Calculated properties

## MoWS3Se (P3m1), -2% biaxial strain in the (0001) plane
MACE-MPA-0+D3(BJ) (machine-learned potential) results
ΔE vs. the undeformed cell: 14.41 meV atom⁻¹
average of the two in-plane principal stresses (tension taken as positive): -6.540 GPa

## LuYLa2O6 (Pm)
PBE results
remark: doubtful
c-axis length: 6.652 Å
average distance from the Lu site to its 5 nearest neighbors: 2.253 Å

## hexagonal InGaO3 (P63/mmc)
PBEsol results
conduction-band effective mass: 0.19 m_e

## 2H-WS2 (P63/mmc)
LAK results
theoretical minimum direct band gap: 1.971 eV
measured: smallest direct gap = 1.98 eV (300 K, A exciton transition energy, exciton binding not added)

## ordered MoTe1.5S0.5, two-dimensional crystal
optB88-vdW results
remark: doubtful
ionization energy: 4.81 eV

## hexagonal LiO (P63/mmc), -0.5% uniaxial strain along [11-20]
PBEsol results
conduction-band effective mass: 0.89 m_e

## Pd5La (P6/mmm)
SCAN results
atomic volume: 18.2 Å^3/atom
measured: volume = 17.97 Å³/atom (diffraction)

## Zr2NbS6 (P-3m1), at 3 GPa
vdW-DF-cx results
theoretical band gap: 0.00 eV

## SnPbSeTe (P4/mmm), +3.6% biaxial strain in the (001) plane, other dimensions held
PET-OMat-S (machine-learned potential) results
ΔE vs. the undeformed cell: 25.89 meV atom⁻¹
average of the two in-plane principal stresses (tension taken as positive): 3.259 GPa

## ordered In0.75Ga0.25S (P3m1)
PBE+D3(BJ) results
conduction-band effective mass: 0.15 m_e

## PdTi (Pm-3m), on the lattice of HfPd
r2SCAN results
remark: doubtful
C11: 67.49 GPa
C12: 83.33 GPa
C44: 16.07 GPa

## yavapaiite-type MoBaP2O8, +1.6% biaxial strain in the (001) plane, other dimensions held
r²SCAN+rVV10 results
theoretical band gap: 0.00 eV

## InCo2ZrSc (Cmmm), at 5 GPa
LDA results
dilatation ΔV/V: -3.279 %

## AlNaSSe (R3m)
LDA results
B_0: 36 GPa

## PbSnBa2O6 (P4/mmm)
PBEsol results
ρ_calc: 7.776 g cm⁻³
average nearest-neighbor distance ⟨d_NN⟩: 2.249 Å
cell length a: 4.204 Å
c-axis length: 8.418 Å
average distance from the Sn site to its 4 nearest neighbors: 2.068 Å

## Sn4InPdY2 (P4/mmm)
PET-OMat-S (machine-learned potential) results
formation enthalpy: -0.56 eV per atom

## Al3AgNa2O6 (C2/c)
PBEsol results
remark: doubtful
hole eff. mass (directional harmonic avg.): 1.689 m_e

## AlAu5 (R32)
PBEsol results
near-Fermi-level density of states (DOS, window half-width ≈ 0.2 eV): 0.330 states/eV per atom

## NiRu3Si8 (R-3m), on the lattice of Co3NiSi8
PBEsol results
near-Fermi-level density of states (DOS, window half-width ≈ 0.4 eV): 0.403 states/eV per atom

## CdMgS2O8 (Amm2)
PBEsol results
formation enthalpy: -1.73 eV per atom

## ZrMoN2 (P-6m2), +0.5% uniaxial strain along [1-100]
PET-OMAD-S (machine-learned potential) results
ΔE vs. the undeformed cell: 0.214 meV atom⁻¹
applied uniaxial stress (σ > 0 for tension): 1.353 GPa

## Hf2TiNb2N5 (R3m)
PBEsol results
formation enthalpy: -1.67 eV per atom

## SnVS2Se2, two-dimensional crystal
PW91 results
magnetization M: 0.16 μ_B/atom

## SnZnCSe (I212121), +1.5% uniaxial strain along [010]
r²SCAN+D3(BJ) results
theoretical band gap: 0.25 eV

## Cu2Cl3 (R-3c)
PBEsol results
remark: doubtful: it includes the strain energy of another functional's geometry
formation enthalpy: -0.49 eV per atom

## ordered Hf0.6Zr0.4O2 (I4/mmm)
PBEsol results
conduction-band effective mass: 0.92 m_e

## Mn4ZnFe3O12 (R-3)
PBE+U results
formation enthalpy: -1.68 eV per atom

## TlRbNiF4 (I4mm)
PET-OMat-S (machine-learned potential) results
remark: without LO-TO splitting
highest phonon wavenumber at q = 0 (without LO–TO splitting): 366 cm^-1

## Zn5Se4Te (I-4m2)
Stillinger-Weber (force field) results
atomic volume: 24.0 Å^3/atom

## HfSi4C5 (R3m)
rev-vdW-DF2 results
remark: doubtful: it includes the strain energy of another functional's geometry
formation enthalpy: -0.20 eV per atom

## GaIn2Sc3N6 (C2/m)
LDA results
formation enthalpy: -1.14 eV per atom

## AlGaIn2N4 (P3m1), -1% biaxial strain in the (0001) plane
GFN1-xTB (tight binding) results
ΔE vs. the undeformed cell: 1.396 meV atom⁻¹
average of the two in-plane principal stresses (tension taken as positive): -1.545 GPa